* Pb5SnS3Te3 in P3m1, +1.2% uniaxial strain along [0001]: GGA-PBEsol volume 28.9 Å³ per atom
* anti-CdI2-type Ti2O, +1% uniaxial strain along [0001]: GFN1-xTB (tight binding) volume 12.6 Å³ per atom
* dimorphite (As4S3), at 1 GPa: CHGNet 0.3.0+D3(BJ) (machine-learned potential) (remark: doubtful: it relaxed to a cell whose proportions differ from the given one's by over 8%) volume 20.5 Å³ per atom [experiment: As4S3 (Pnma) at ambient pressure: volume 26.08 Å³/atom (diffraction)]
* cubic Ti2Al2O7 in Fd-3m, #227: r²SCAN volume 9.8 Å³ per atom
* orthorhombic AlGa4InP6 in Pmm2, #25: HSE volume 21.2 Å³ per atom
* tetragonal Li2MgSiS4 in I-42m, #121: PET-OMat-S (machine-learned potential) volume 20.3 Å³ per atom
* hexagonal TiZrGe in P-62m, #189, at 15 GPa: PET-MAD-S 1.6 (machine-learned potential) volume 16.8 Å³ per atom
* chalcopyrite GaAgSe2: PET-OMAD-S (machine-learned potential) volume 24.3 Å³ per atom [experiment: volume 24.26 Å³/atom (diffraction)]
* tetragonal Pt4W in I4/m, #87, +1.2% biaxial strain in the (110) plane: r²SCAN volume 15.4 Å³ per atom
* 2H-CuScO2 in P63/mmc, #194, +0.75% uniaxial strain along [0001]: rigid-ion Morse (force field) volume 12.8 Å³ per atom [experiment: unstrained CuScO2 (P63/mmc): volume 12.79 Å³/atom (300 K, diffraction)]
* monoclinic Al2Zn4Y3 in C2/m, #12: HISS volume 20.7 Å³ per atom
* cubic Co7Rh in Fm-3m, #225: GGA-PBEsol volume 11.0 Å³ per atom
* rhombohedral CS2 in R-3c, #167, at 1 GPa: rVV10 volume 23.1 Å³ per atom
* monoclinic Mo3HfC2N2 in C2/m, #12: GGA-PBEsol volume 10.5 Å³ per atom
* Sc2ZrPd in P4/mmm, -0.5% biaxial strain in the (001) plane: GGA-PBEsol volume 19.8 Å³ per atom
* chi-Co3W: HSEsol (remark: doubtful) volume 11.2 Å³ per atom [experiment: volume 11.69 Å³/atom (diffraction)]